| Compound | Space group | Theory | Birefringence | Index of refraction (n) | lab value |
|---|---|---|---|---|---|
| Na2Ta4O11 | R-3c | r2SCANh, of the electrons alone, at long wavelengths | 0.061 | 2.122 | - |
| KLa₂NbO₆ | P2₁/c | HSE06, of the electrons alone, at long wavelengths | 0.070 | 1.962 | - |
| Bi4O7 | P-1 | HSE06, of the electrons alone, at long wavelengths | 0.145 | 2.329 | - |
| Ca₃W₂O₉ | R3̄c | HSE06, of the electrons alone, at long wavelengths | 0.112 | 2.058 | - |
| DySbTe3 | R3m | r2SCAN, of the electrons alone, at long wavelengths | 0.739 | 3.997 | - |
| Sr₆YAl(BO₃)₆ | R3̄ | r2SCANh, of the electrons alone, at long wavelengths | 0.015 | 1.714 | - |
| calcio-olivine (dicalcium silicate) | - | PBE0, of the electrons alone, at long wavelengths | 0.020 | 1.644 | size of the birefringence = 0.012 (γ), refractive index = 1.654 (powder, at 589 nm, greatest principal value, petrographic microscope) |
| Ba3SrO4 | Pm-3m | r2SCANh, of the electrons alone, at long wavelengths | 0.000 | 1.909 | - |
| Ba₈Ti₃Nb₄O₂₄ | P3m1 | r2SCANh, of the electrons alone, at long wavelengths | 0.063 | 2.144 | - |
| bismuth orthoborate | P2₁/c | r2SCANh, of the electrons alone, at long wavelengths | 0.091 | 2.000 | - |
| Ba2WO5 | Pnma | HSE06, of the electrons alone, at long wavelengths | 0.078 | 1.985 | - |
| α-nickel molybdate | - | HSE06, on the structure from r2SCAN+U, of the electrons alone, at long wavelengths | 0.090 | 2.088 | - |
| GaAl2As3 | Cc | r2SCANh, of the electrons alone, at long wavelengths | 0.003 | 2.953 | - |
| TlTaO₄ | P2/c | r2SCANh, of the electrons alone, at long wavelengths | 0.124 | 2.245 | - |
| MgZrO3 | R3c | r2SCAN, of the electrons alone, at long wavelengths | 0.038 | 2.004 | - |
| calcite-type zinc carbonate | - | r2SCAN, of the electrons alone, at long wavelengths | 0.226 | 1.800 | size of the birefringence = 0.225 (smithsonite, at 589 nm, uniaxial negative), refractive index = 1.7 |
| MgGa2O4 | P21/c | r2SCANh, of the electrons alone, at long wavelengths | 0.046 | 1.764 | MgGa2O4 (spinel, Fd-3m): refractive index = 1.869 (single crystal, at 800 nm, ellipsometry) |
| rhombohedral BiFeO3 | R3c | HSE06, on the structure from r2SCAN+U, of the electrons alone, at long wavelengths | 0.123 | 2.513 | size of the birefringence = 0.34 (at 550 nm, optically negative, 297 K, retardation measured on an oblique cut); BiFeO3 (R3c): refractive index = 2.6 (film, at 635 nm, approximate, on quartz, grown at 700 °C, transmission) |
| MgSnAsP | I2₁2₁2₁ | r2SCANh, of the electrons alone, at long wavelengths | 0.102 | 2.889 | - |
| RhBO₃ | R3̄c | PBE0, of the electrons alone, at long wavelengths | 0.087 | 2.275 | - |
| wurtzite ZnO | P63mc | r2SCANh, of the electrons alone, at long wavelengths | 0.016 | 1.978 | size of the birefringence = 0.016 (zincite, at 589 nm, natural crystal, 99.63% ZnO), refractive index = 2.01 (average index) |
| niobium oxyphosphate | Cc | r2SCAN, of the electrons alone, at long wavelengths | 0.161 | 1.919 | - |
| antifluorite magnesium germanide | - | r2SCAN, of the electrons alone, at long wavelengths | 0.000 | 3.598 | refractive index = 3.9 (at 550 nm, approximate value) |
| magnesium pyrosulfate | P1̄ | HSE06, of the electrons alone, at long wavelengths | 0.035 | 1.469 | - |